{"formula": "La2Hg", "sg": "#194", "case": "on the lattice of La2In", "xc": "r2SCAN", "mean nearest-neighbor separation [Å]": 3.364, "⟨dNN⟩ (Hg site, 11-fold coordination) [Å]": 3.565}
{"formula": "niobium", "sg": "#229", "case": "at 16 GPa", "xc": "PET-OMAD-S (machine-learned potential)", "volume [A^3/atom]": 16.0, "experimental value": "Nb (Im-3m) at ambient pressure: volume 18.07 Å³/atom (diffraction)"}